Crystal & Symmetry & Case & Method & Lattice parameter along the a axis [angstrom] & Length of lattice vector c [angstrom] & Density ρ [g cm⁻³] & Mean nearest-neighbour distance [angstrom] & Minimum first-shell coordination distance d_min of Pt [angstrom] & Maximum distance from Pt to its first-shell neighbors [angstrom] & experiment \\
\hline
L10 CoPt & P4/mmm & at 3 GPa & DFT-PBEsol & 2.648 & 3.640 & 16.52 & 2.611 & 2.611 & 2.648 & CoPt (P4/mmm) at ambient pressure: a = 2.691, c = 3.684 Å (diffraction); CoPt (phase not stated) at ambient pressure: density = 15.7 g/cm³ (X-ray density) \\